Calculated properties

[vdW-DF2] trigonal Te, under biaxial strain of -1.5% in the (0001) plane (remark: doubtful: it relaxed to a cell whose proportions differ from the given one's by over 8%): computed minimum vertical band gap = 0.228 eV [experiment: unstrained Te (hexagonal, P3121): band gap = 0.33 eV]
[PBE+D3(BJ)] w-BN (space group P63mc), +2% biaxial strain in the (0001) plane: computed minimum vertical band gap = 7.963 eV [experiment: BN (hexagonal (h-BN), P63/mmc): smallest direct gap = 6.45 eV (film, doped, 300 K, photocurrent excitation spectroscopy)]
[SCAN] tetragonal ordered Ba0.5Ca0.5ZrO3 (space group P4/mmm, #123): computed minimum vertical band gap = 3.863 eV
[HSE06@PBE] Rb2TeO3 (space group C2/m), +2% biaxial strain in the (010) plane: computed minimum vertical band gap = 5.004 eV
[hybrid DFT (HSE06)] trigonal ordered Hg0.5Cd0.5S (space group P3m1, #156), at the lattice parameters of HgZnS2: computed minimum vertical band gap = 1.349 eV
[DFT (r2SCAN)] β-CuCl: computed minimum vertical band gap = 1.078 eV [experiment: CuCl (F-43m): band gap = 3.5 eV (direct)]
[DFT-LDA] trigonal PbZnSSe (space group P3m1, #156), uniaxial strain ε = -1.5% along [0001]: computed minimum vertical band gap = 0.342 eV
[DFT (PBE)] SnGeSi2O8 (space group Cmmm), -1.6% biaxial strain in the (001) plane: computed minimum vertical band gap = 2.401 eV
[HSEsol] ordered GaSe0.75S0.25, sheet: computed minimum vertical band gap = 3.125 eV
[GFN1-xTB (tight binding)] WS2, sheet, +1.5% uniaxial strain along the shortest lattice vector: computed minimum vertical band gap = 2.061 eV
[GFN1-xTB (tight binding)] monoclinic Ge8Si7C (space group Cm, #8), uniaxial strain ε = -1.6% along [001] (remark: doubtful: the gap is so narrow that the bands may be crossed or inverted): computed minimum vertical band gap = 0.074 eV
[GW (G₀W₀@PBE)] GaAl2N3 (space group P3m1): computed minimum vertical band gap = 4.432 eV [experiment: GaAl2N3 (alloy, P63mc): band gap = 4.87 eV (film, optical transmittance and reflectance)]
[HSE03] HfSSe, sheet (remark: doubtful: the result may owe much to the strain of another method's geometry): computed minimum vertical band gap = 1.278 eV
[WC] WTe2, sheet, +3% uniaxial strain along the shortest lattice vector: computed minimum vertical band gap = 1.068 eV
[DFT (PBE)] ReO3-type WO3: computed minimum vertical band gap = 1.689 eV [experiment: WO3 (P21/c): smallest direct gap = 3.5 eV (direct optical gap, photoelectrochemical)]
[LDA+U] cubic ordered Ba0.5Sr0.5Hf0.5Ti0.5O3 (space group F-43m, #216): computed minimum vertical band gap = 2.715 eV